DFT results

LiTlCr4O9 in C2/m was studied in PBE+U, where its volume equals 13.0 Å^3/atom.

In2AlP3 in I-4m2 was studied in GFN1-xTB (tight binding), where its volume equals 24.6 Å^3/atom.

β-quartz SiO2 was studied in PBE, where its volume equals 14.0 Å^3/atom. In the lab, it shows a volume of 13.23 Å³/atom (diffraction).

Within PET-MAD-S 1.6 (machine-learned potential), Li6MoO6 in R-3 is found to have a volume of 9.7 Å^3/atom.

Within PBE, paraelectric SnPS3 ((001) biaxial strain, ε = -0.75%) is found to have a volume of 24.1 Å^3/atom. When unstrained SnPS3 (P21/c) is measured, the volume is 22.66 Å³/atom (diffraction).

CuSn2SbF8 in P4mm was studied in LDA, where its volume equals 13.8 Å^3/atom.

Within AM05, K6CSe in P-6m2 is found to have a volume of 34.8 Å^3/atom.

Within GFN1-xTB (tight binding), SnGe4Si in P3m1 ((11-20) biaxial strain, ε = -2.25%) is found to have a volume of 24.5 Å^3/atom.

InBSb2 in P-4m2 was studied in PBE, where its volume equals 27.1 Å^3/atom.

Mg2TiSiO6 in R3 (-1.2% uniaxial strain along [0001]) was studied in PBEsol, where its volume equals 9.4 Å^3/atom.

Ti3NiSi4 in Pm ((001) biaxial strain, ε = +1.5%) was studied in PBEsol, where its volume equals 13.8 Å^3/atom.

PbRuO3 in Pm-3m was studied in r2SCAN, where its volume equals 12.4 Å^3/atom.

Within PBE, TeSMo2O12 in I4mm is found to have a volume of 15.5 Å^3/atom.

Within PET-OMat-S (machine-learned potential), AgCuAl in P3m1 (at 9 GPa) is found to have a volume of 14.1 Å^3/atom.

Within SevenNet-0 (machine-learned potential), VMoGe4 in P21/m (uniaxially strained by -3% along [100]) is found to have a volume of 15.7 Å^3/atom.

AgBeAs in P63/mmc was studied in PBEsol, where its volume equals 15.8 Å^3/atom.

Within PBE, Hf3Ni2Si3 in Cmcm ((001) biaxial strain, ε = +1%) is found to have a volume of 15.5 Å^3/atom. Measurements on unstrained Hf3Ni2Si3 (Cmcm) find a volume of 15.35 Å³/atom (diffraction).

BiMnO3 in P4mm (6 GPa) was studied in PBEsol, where its volume equals 11.4 Å^3/atom.

Within LDA, CuGaS2 in P3m1 is found to have a volume of 18.1 Å^3/atom. When CuGaS2 (I-42d) is measured, the volume is 18.75 Å³/atom (diffraction).

Within PET-OMAD-S (machine-learned potential), rock-salt ScS in Fm-3m (+0.75% biaxial strain in the (110) plane) is found to have a volume of 17.2 Å^3/atom. As measured, unstrained ScS (Fm-3m) has a volume of 17.23 Å³/atom (diffraction).

Ni3CuBi2 in P-6m2 was studied in AM05, where its volume equals 15.6 Å^3/atom.

HgZnSe2 in P3m1 was studied in PET-MAD-S 1.6 (machine-learned potential), where its volume equals 26.1 Å^3/atom.

Within r²SCAN+rVV10, PbTe in Cmcm is found to have a volume of 33.8 Å^3/atom. As measured, PbTe (Fm-3m) has a volume of 33.60 Å³/atom (diffraction).

Within PBEsol, Cd5S4Se in R3m is found to have a volume of 25.5 Å^3/atom.